Calculated properties

Q: What does HISS give for La₂GdAl₃F₁₈ (space group Immm) (remark: doubtful)?
A: The harmonic mean of the directional hole effective masses is 7.371 m0.

Experimentally, undoped GaTe (monoclinic layered, C2/m) has a band gap of 1.66 eV (photoluminescence).
Q: What does HSE06+D3(BJ) give for Hg replacing Ga (site 1 of 3) in monoclinic gallium(II) telluride (5.56% Hg-doped)?
A: The calculated widest gap in the density of states around EF is 1.171 eV and the calculated HOMO-LUMO energy gap ΔEHL is 0.000 eV.

Q: What does HSE give for the (11-20) CaMgAu₄In₂ surface (space group R-3m) (11.9 Å thick) (remark: doubtful: it includes the strain energy of another functional's geometry)?
A: The surface energy per unit area is 0.73 J m⁻².

Q: What does r²SCAN give for Sn replacing Pb in AgPb₂ClBr₄ (space group C2/m) (1 out of 6)?
A: The unit-cell parameter a is 13.17 Å, the cell length b is 4.222 Å, the unit-cell parameter c is 8.946 Å, the avg. dopant–NN distance (8 neighbors) is 3.189 Å and the atomic volume change ΔΩ/Ω0 is 0.599 %.

Task: estimate the GGA-PBEsol result for U₂Pt₂In (space group P4/mbm) (remark: not the ground state).
Answer: total magnetic moment per atom 0.68 μB/atom

Q: What does GGA-PBEsol give for a neutral Sc vacancy defect in Sc₆Ga₂O (space group Fm-3m) (36-atom supercell, elemental reference states)?
A: The energy of formation is 1.28 eV.

Task: estimate the HISS result for Cs₂PdTe₂ (space group Pbam).
Answer: incompressibility 23 GPa

Q: What does GGA-PBEsol give for V2CS (space group R-3m)?
A: The unit-cell parameter a is 3.047 Å, the unit-cell parameter c is 16.53 Å, the crystallographic density Dx is 5.472 g/cm³, the avg. NN distance rNN is 2.139 Å and the min. internuclear distance is 2.025 Å.